La<sub>2</sub>SiCl<sub>2</sub> (No. 164)
functional: r²SCAN+rVV10
formation energy: -1.91 eV per atom

NbAg<sub>3</sub>Cl<sub>8</sub> (No. 21)
functional: r²SCAN+rVV10
hole mass (along c): 0.70 m_e
hole mass (along b): 1.0 m_e

Bi<sub>2</sub>Au (No. 225)
functional: r²SCAN+rVV10
absorption of a small sphere in water (400 to 700 nm): 13 μm²/μm³
absorption of a small sphere in water (700 to 1350 nm): 5.3 μm²/μm³

Fe5SiC (Cmc21)
functional: r2SCAN meta-GGA
electrons per atom (filled shells, Fe 3d): 6.7
band centre from the Fermi level (filled shells, Fe 3d): -2.98 eV
electrons per atom (filled shells, Si 3p): 3.3
band centre from the Fermi level (filled shells, Si 3p): -4.85 eV
electrons per atom (filled shells, C 2p): 3.5
band centre from the Fermi level (filled shells, C 2p): -5.61 eV

C<sub>16</sub>H<sub>10</sub>AgClN<sub>2</sub>O<sub>4</sub> (No. 7)
functional: r²SCAN+rVV10
energy above hull: 489 meV/atom
cohesive energy: 5.06 eV/atom
density: 2.11 g/cm³

Al<sub>4</sub>Pd<sub>6</sub>Sr (No. 187)
functional: r2SCAN meta-GGA
mean Bader basin volume (Sr): 17.4 Å³
mean Bader basin volume (Pd): 22.2 Å³
mean Bader basin volume (Al): 8.0 Å³

AcCe<sub>2</sub>K<sub>3</sub>Se<sub>6</sub> (No. 12)
functional: r²SCAN+rVV10
calculated band gap: 1.08 eV

Al<sub>4</sub>Rh<sub>2</sub>Sc<sub>5</sub> (No. 55)
functional: r2SCAN meta-GGA
formation energy: -0.72 eV per atom

Ruddlesden-Popper Sr2SnO4 (I4/mmm)
functional: r2SCAN meta-GGA
bulk modulus: 126 GPa
lab value: bulk modulus 122 GPa (powder, synchrotron XRD in a diamond anvil cell)

CuIrCaSi<sub>2</sub> (No. 119)
functional: r2SCAN meta-GGA
interband ε2 (0.5 eV): 48
interband ε2 (0.75 eV): 56
interband ε2 (1 eV): 39
interband ε2 (1.25 eV): 24
interband ε2 (1.5 eV): 16
interband ε2 (2 eV): 7.0

C<sub>6</sub>H<sub>16</sub>Cu<sub>2</sub>F<sub>4</sub>N<sub>2</sub>O<sub>6</sub>P<sub>2</sub> (No. 14)
functional: r²SCAN+rVV10
volume: 9.1 Å³ per atom
lab value: volume 9.35 Å³/atom (120 K, diffraction)

NpPa<sub>2</sub>Cs<sub>2</sub>Se<sub>6</sub> (No. 12)
functional: r²SCAN+rVV10
states at Fermi level with spin-orbit coupling: 0.39 per eV per atom